Simulation summary

When PbPtCl6 in R-3 is calculated with r2SCAN+rVV10, the cell volume per atom is 25 Å³/atom. When RbCdPO4 in P6_3 is calculated with r2SCAN+rVV10, the cell volume per atom is 17 Å³/atom. When TlAsO2 in Cc is calculated with r2SCAN+rVV10, the cell volume per atom is 19 Å³/atom. We ran DFT-r2SCAN on Sr6YSc(BO3)6 in R-3 and found that its cell volume per atom is 13 Å³/atom. Experimentally, Sr6YSc(BO3)6 (R-3) has a volume of 12.62 Å³/atom (diffraction). When ZrRhSi in Pnma is calculated with DFT-r2SCAN, the cell volume per atom is 16 Å³/atom. We ran r2SCAN+rVV10 on ZrPdAu in Fdd2 and found that its cell volume per atom is 18 Å³/atom. When NbVO5 in Pnma is calculated with r2SCAN+rVV10, the cell volume per atom is 16 Å³/atom. We ran r2SCAN+D4 on tetragonal ZrOS and found that its cell volume per atom is 14 Å³/atom. When ZrOS (P213) is measured, the volume is 15.40 Å³/atom (diffraction). When La2ZnO4 in I4/mmm is calculated with DFT-r2SCAN, the cell volume per atom is 15 Å³/atom. When Y2MgNi2 in P4/mbm is calculated with DFT-r2SCAN, the cell volume per atom is 20 Å³/atom. We ran DFT-PBE on VCo3 in Pm-3m and found that its cell volume per atom is 11 Å³/atom. Experimentally, VCo3 (P6/mmm) has a volume of 11.21 Å³/atom (diffraction). We ran DFT-r2SCAN on CoNiP in Pnma and found that its cell volume per atom is 11 Å³/atom. We ran DFT-r2SCAN on SrPdO2 in P4/mmm and found that its cell volume per atom is 14 Å³/atom. When Ba5Pd4As4 in Immm is calculated with DFT-PBEsol, the cell volume per atom is 27 Å³/atom. When TaS2I2 in P-1 is calculated with r2SCAN+rVV10, the cell volume per atom is 29 Å³/atom. When CsCl-type PdAl is calculated with DFT-r2SCAN, the cell volume per atom is 14 Å³/atom.